Computed values

[PBEsol] platinum monosulfide (space group #131), +1.5% equibiaxial strain in (100) (remark: without LO-TO splitting): highest zone-center phonon = 457 cm⁻¹
[PBEsol] Sr₂BiNbO₆ (space group #25): electron effective mass = 1.77 electron masses
[PBE] TaNbN₂ (space group #25): formation energy = -1.16 eV per atom
[PBE+D3(BJ)] 2H β-gallium(II) selenide: volume = 24.7 Å³ per atom; vs expt.: volume = 24.24 Å³/atom (diffraction)
[PBE] cubic lanthanum titanium trioxide (space group #221): density = 6.300 g/cm³, mean distance to the nearest neighbour = 2.141 Å, lattice constant a = 3.955 Å, mean distance from the La site to its 12 nearest neighbours = 2.797 Å; vs expt.: a = 3.92 Å (diffraction)
[PBEsol] NiFe (space group #166), +2% strain applied along the [112̄0] axis: density of states within about 0.2 eV of the Fermi level = 0.917 states/eV per atom, mean Fermi velocity = 3.398 10⁵ m/s, spin polarisation near the Fermi level = -49.00 %, largest spin moment on one atom = 2.403 μB, energy relative to the unstrained cell = 2.457 meV/atom, uniaxial stress, positive in tension = 3.616 GPa; vs expt.: unstrained Fe0.5Ni0.5 (alloy, Fm-3m): ordered moment = 2.54 μB (single crystal, for Fe, 300 K, disordered, neutron scattering)
[r2SCAN] SnSiO₄ (space group #109) (remark: doubtful: it includes the strain energy of another functional's geometry): formation energy = -2.27 eV per atom
[PBEsol] W₃Mo₂ (space group #69), -2% equibiaxial strain in (001): longest distance from W to its first shell of neighbours = 2.749 Å, strain normal to the (001) plane = 1.679 %
[revPBE] BaSrZr2O6 (space group P4/mmm) (remark: doubtful: it includes the strain energy of another functional's geometry): energy relative to the Amm2 structure = 0.23 meV/atom
[PET-OMat-S (machine-learned potential)] AgIn₂N (space group #123): volume = 25.4 Å³ per atom
[revPBE] cobalt ditelluride, freestanding sheet, in-plane strain: -1%, biaxial: work function = 4.74 eV
[PBEsol0] Cd₂HgS₃ (space group #156), -1% equibiaxial strain in (0001): calculated band gap = 1.89 eV
[PBEsol] BaSr₂Ti₃O₉ (space group #164), -0.5% equibiaxial strain in (0001): volume = 12.0 Å³ per atom
[PBEsol] NbPSe (space group Immm): density of states within about 0.2 eV of the Fermi level = 0.471 states/eV per atom
[SevenNet-0+D3(BJ) (machine-learned potential)] ZrTiS₂Se₂ (space group #156), -3% equibiaxial strain in (0001): volume = 20.4 Å³ per atom
[rev-vdW-DF2] ZnSn₂GeO₄ (space group #8), P = 4 GPa: electron effective mass = 0.65 electron masses
[LDA (VWN)] Ruddlesden-Popper barium orthoplumbate (space group #139), P = 10 GPa: calculated band gap = 1.47 eV; vs expt.: Ba2PbO4 (I4/mmm): optical gap = 1.45 eV (from a Tauc plot, at an unstated temperature, by diffuse reflectance, on a powder)
[LDA] Sc₄CN₃ (space group #221): formation energy = -1.84 eV per atom
[PBEsol] RuFeS₄ (space group #10), +1% equibiaxial strain in (010) (remark: doubtful): mean electronic relative permittivity = 19.90, long-wavelength refractive index (mean over directions) = 4.461
[PBEsol] PbGe₂C₃ (space group #156): formation energy = 0.86 eV per atom
[PBEsol] BeNi (space group Pm-3m): density of states within about 0.2 eV of the Fermi level = 0.478 states/eV per atom, mean Fermi velocity = 4.577 10⁵ m/s
[revPBE] CoFe (space group R-3m) (remark: doubtful: it includes the strain energy of another functional's geometry): energy relative to the Amm2 structure = 81.47 meV/atom
[PBEsol] HZO (space group #88): density = 8.420 g/cm³, mean distance to the nearest neighbour = 2.064 Å, lattice constant a = 5.054 Å, lattice constant c = 10.31 Å, shortest distance from Zr to another atom = 2.060 Å
[PBEsol] body-centered cubic cadmium metal: density of states within about 0.2 eV of the Fermi level = 0.402 states/eV per atom
[LDA+U] CSi3O8 (space group C2): hole mass (harmonic mean over directions) = 1.843 m_e
[PET-OMat-S (machine-learned potential)] HgGeI₄, freestanding sheet: formation energy = -0.41 eV per atom
[PBEsol] RbCuMnS₂ (space group #119): magnetic moment = 0.00 μB per atom
[LDA] WMoSe₄ (space group #11), +2.4% strain applied along the [100] axis: volume = 20.3 Å³ per atom
[r2SCAN] Ba2SrHfTi2O9 (space group Cmmm): volume = 13.1 Å³ per atom
[PBE+U] Gd₂Mn₂O₅ (space group #55): volume = 14.4 Å³ per atom
[PBE] CuTlC₂O₆ (space group #148): density = 5.518 g/cm³, mean distance to the nearest neighbour = 1.503 Å, lattice constant a = 4.933 Å, lattice constant c = 16.62 Å, mean distance from the Tl site to its 6 nearest neighbours = 2.471 Å
[PBEsol] barium carbonate (space group #155): energy relative to the P63/mmc structure = -26.68 meV/atom